Calculated properties

InGaN2 (P3m1), +1.5% biaxial strain in the (0001) plane
functional: PBEsol
theoretical smallest direct gap: 0.270 eV
observed: In0.5Ga0.5N (alloy, wurtzite, P63mc): band gap 1.75 eV (film, 295 K, optical absorption)

trigonal gallium aluminum phosphide (GaAl2P3) (P3m1, no. 156)
functional: PBE
theoretical smallest direct gap: 1.991 eV

monoclinic W2Mo2S5Se3 (Cm, no. 8), under +6.75% shear between [001] and [010]
functional: LDA
theoretical smallest direct gap: 1.302 eV

W3MoSe8 (P-6m2), -0.5% biaxial strain in the (0001) plane
functional: PBE+D3(BJ)
theoretical smallest direct gap: 1.338 eV